{"formula": "InGaZnO4", "sg": "R3m", "xc": "LC-ωPBE", "volume [Å³/atom]": 11.4}
{"formula": "ZrTiTe4Br4", "sg": "C2, no. 5", "xc": "MACE-MPA-0+D3(BJ) (machine-learned potential)", "volume [Å³/atom]": 29.0}
{"formula": "sodium strontium tin chloride (Na2SrSnCl6)", "sg": "R3, no. 146", "xc": "HSE06", "volume [Å³/atom]": 28.9}
{"formula": "iron gallium germanide (Fe6GaGe)", "sg": "P4/mmm, no. 123", "xc": "r2SCAN+rVV10", "volume [Å³/atom]": 12.0}
{"formula": "cobalt cadmium germanide (Co2Cd2Ge)", "sg": "P-3m1, no. 164", "xc": "optB88-vdW", "volume [Å³/atom]": 16.3}
{"formula": "CdZn2SeS2", "sg": "Cc", "xc": "r2SCAN", "volume [Å³/atom]": 22.4}
{"formula": "NaAgF2", "sg": "P21/m", "xc": "LDA", "volume [Å³/atom]": 12.4}
{"formula": "intermetallic NbAlCo4", "sg": "F-43m, no. 216", "xc": "SOGGA", "volume [Å³/atom]": 11.7}
{"formula": "yttrium zirconium tantalum oxide (YZrTaO6)", "sg": "P4_2nm, no. 102", "xc": "PBEsol", "volume [Å³/atom]": 12.9}
{"formula": "gold vanadium telluride (Au3VTe4)", "sg": "P-43m, no. 215", "xc": "r2SCAN", "volume [Å³/atom]": 30.5}
{"formula": "A15 Mo3Sn", "sg": "Pm-3n, no. 223", "xc": "HSE06", "volume [Å³/atom]": 16.3}
{"formula": "BaBi2B2O7", "sg": "R32, no. 155", "xc": "r2SCAN", "volume [Å³/atom]": 14.5}
{"formula": "Ti2Co", "sg": "I4/mmm", "case": "at 2 GPa", "xc": "PET-OMat-S (machine-learned potential)", "volume [Å³/atom]": 14.1, "experiment": "Ti2Co (Fd-3m) at ambient pressure: volume = 12.70 Å³/atom (diffraction)"}
{"formula": "intermetallic SrCu2Al9", "sg": "P6/mmm, no. 191", "xc": "r2SCAN+rVV10", "volume [Å³/atom]": 18.1}
{"formula": "hafnium molybdenum nickel silicide (HfMoNiSi2)", "sg": "I-4m2, no. 119", "xc": "HSE12", "volume [Å³/atom]": 14.9}
{"formula": "Cd3HgSe4", "sg": "I-42m", "xc": "Stillinger-Weber (force field)", "volume [Å³/atom]": 27.8}
{"formula": "W2MoGeC4", "sg": "P3m1, no. 156", "xc": "r2SCAN", "volume [Å³/atom]": 12.6}
{"formula": "mercury tin arsenide (HgSnAs2)", "sg": "I-42d, no. 122", "xc": "MACE-MPA-0 (machine-learned potential)", "volume [Å³/atom]": 29.6}
{"formula": "barium iridium germanide (BaIrGe2)", "sg": "R-3m, no. 166", "xc": "r2SCAN", "volume [Å³/atom]": 23.0}
{"formula": "Hf2TiSe4Te2", "sg": "C2/m, no. 12", "xc": "vdW-DF3-opt2", "volume [Å³/atom]": 25.6}
{"formula": "intermetallic Ti2Mo", "sg": "C2/m, no. 12", "xc": "LDA", "volume [Å³/atom]": 15.5}
{"formula": "CaBi2O6", "sg": "P-31m", "case": "+0.5% biaxial strain in the (0001) plane", "xc": "BLYP+D3(BJ)", "remark": "doubtful: it relaxed to a cell whose proportions differ from the given one's by over 8%", "volume [Å³/atom]": 15.4}
{"formula": "CsRb2KH4", "sg": "P4/mmm", "case": "-4.5% biaxial strain in the (001) plane", "xc": "PBEsol", "volume [Å³/atom]": 24.6}
{"formula": "ordered Mg0.5Hg0.5Se", "sg": "I-42d, no. 122", "case": "-2% uniaxial strain along [001]", "xc": "HSE06", "volume [Å³/atom]": 27.7}
{"formula": "intermetallic TaAu", "sg": "P4/mmm, no. 123", "case": "3 + 3 superlattice", "xc": "r2SCAN", "volume [Å³/atom]": 17.6}
{"formula": "CuAg3Si2Se6", "sg": "P1, no. 1", "case": "at 0.5 GPa", "xc": "PBEsol", "volume [Å³/atom]": 22.8}
{"formula": "rubidium palladium hydride (RbPdH3)", "sg": "P6_3/mmc, no. 194", "xc": "HSE06", "volume [Å³/atom]": 16.5}
{"formula": "cubic Laves phase TaCr2", "case": "+2.25% biaxial strain in the (111) plane", "xc": "r2SCAN+SOC", "volume [Å³/atom]": 13.9, "experiment": "unstrained TaCr2 (P63/mmc): volume = 14.11 Å³/atom (diffraction)"}
{"formula": "Au2InSn3", "sg": "P-4m2", "xc": "LDA", "volume [Å³/atom]": 24.0}
{"formula": "RbCuSeTe2", "sg": "C2/c, no. 15", "xc": "PBEsol", "volume [Å³/atom]": 29.1}
{"formula": "intermetallic La3Zn2Ga", "sg": "P4/mmm, no. 123", "case": "+0.75% biaxial strain in the (100) plane", "xc": "HSE06", "volume [Å³/atom]": 27.2}
{"formula": "Ge2Sn2S3Te", "sg": "Amm2, no. 38", "xc": "r2SCAN+rVV10", "volume [Å³/atom]": 24.1}